Calculated properties

RaNb7O9 (No. 123) / the bands' velocities (r2SCAN, with PBEsol's spin-orbit correction) / r2SCAN plasma frequency 2.87 eV
ordered Mg0.75Zn0.25S (No. 215) / DFT-r2SCAN / volume per atom 21.8 Å³ per atom
CuCrTe2 (No. 160) / DFT-r2SCAN / crystal density 6.45 g/cm³ / cohesive energy (E_coh) 3.29 eV per atom / DOS(E_F) 0.25 per eV per atom
ZrMo7 (No. 123) / linear response in r2SCAN / λ_ep 0.35
bixbyite In2O3 (Ia-3) / r2SCAN, of the electrons alone, at long wavelengths / optical anisotropy Δn 0.000 / refractive index (RI) 2.078 [experiment: refractive index = 1.95 (at 1250 nm)]
Na2VO3 (No. 62) / DFT-r2SCAN (remark: without scattering by spins) / BTE-calculated LTC along the a axis at 300 K using r2SCAN 4.28 W/m·K / lattice thermal conductivity along the b axis at 300 K (BTE, r2SCAN) 2.48 W/m·K / κ_L,c(300 K) from DFT (r2SCAN) + phonon BTE 2.19 W/m·K / mean κ_lat at 300 K with no phonon–isotope scattering (r2SCAN phonon BTE) 3.00 W/m·K / maximum directional lattice thermal conductivity at 300 K from the Boltzmann transport equation with r2SCAN 4.28 W/m·K
HfV2O6 (No. 12) / r2SCAN+U / frequency of the lowest Γ-point optical mode 97 cm⁻¹
orthorhombic InS / r2SCAN+rVV10 / crystal density 5.11 g/cm³ / formation energy with respect to competing phases -35 meV per atom / cohesive energy (E_coh) 3.55 eV per atom [experiment: density = 5.18 g/cm³]
FeSi-type RuGe / r2SCANh / net magnetization 0.00 μB per atom
Pt2In3 (No. 164) / r2SCAN+rVV10 / K_0 135 GPa
Cu2ZrSe2S (No. 12) / DFT-r2SCAN / BTE-calculated LTC along the a axis at 300 K using r2SCAN 1.55 W/m·K / lattice thermal conductivity along the b axis at 300 K (BTE, r2SCAN) 2.07 W/m·K / κ_L,c(300 K) from DFT (r2SCAN) + phonon BTE 1.14 W/m·K / MFP below which phonons contribute 50% of κ_lat at 300 K (r²SCAN, BTE) 36.8 nm / mean κ_lat at 300 K with no phonon–isotope scattering (r2SCAN phonon BTE) 1.62 W/m·K / four-phonon scattering fraction for heat-carrying modes at 300 K from the Boltzmann transport equation with r2SCAN 14.3 %
PdSeS (P212121) / r2SCAN+rVV10 / calculated band-gap energy 0.12 eV [experiment: PdSeS (alloy, Pbca): band gap = 0.65 eV]